First-principles data

compound & space group & case & theory & result & experiment \\
\hline
NbMnH & P4/nmm, no. 129 & - & r2SCAN & average volume per atom 12.1 Å^3/atom & - \\
InAl$_{3}$P$_{4}$ & Pm, no. 6 & - & HSE06 & heat of formation -0.62 eV per atom & - \\
K$_{4}$PbO$_{3}$ & P$\bar{1}$, no. 2 & - & PBEsol & theoretical direct gap E$_{g}$^dir 2.36 eV & - \\
Ba$_{2}$Hg$_{4}$CdIn & R$\bar{3}$m, no. 166 & - & r2SCAN & net spin moment 0.00 Bohr magnetons per atom & - \\
Lu3Co2In4 & P-6 & - & r2SCAN & theoretical bandgap energy 0.00 eV & - \\
Sr$_{3}$La$_{6}$Co$_{2}$N$_{9}$ & I4/mmm, no. 139 & - & r2SCAN & net spin moment 0.00 Bohr magnetons per atom & - \\
HgC$_{2}$O$_{2}$N$_{2}$ & Cmce, no. 64 & - & r2SCAN & mass per unit volume 4.26 g/cm3; E$_{compound}$ − E$_{competing}$ phases 978 meV atom⁻¹; cohesive energy 4.03 eV per atom & density = 4.42 g/cm³ (fulminate) \\
LiRhSi$_{2}$O$_{6}$ & C2/c, no. 15 & - & r2SCAN+rVV10 & net spin moment 0.00 Bohr magnetons per atom & - \\
Li3NbO4 & P2/c & compare: structure & LDA & volume in the local-density approximation 8.82 Å^3/atom; E$_{f}$ (LDA) -2.716 eV per atom & Li3NbO4 (C2/m): volume = 9.39 Å³/atom (20 K, diffraction) \\
Li$_{2}$GeWO$_{6}$ & C2, no. 5 & - & HSE06 & theoretical direct gap E$_{g}$^dir 4.12 eV & - \\
Gd6WO12 & R-3 & - & r2SCAN & net spin moment 0.00 Bohr magnetons per atom & - \\
LuBr$_{3}$ & P6$_{3}$/mmc, no. 194 & - & HSE06+D3 & theoretical bandgap energy 3.73 eV & - \\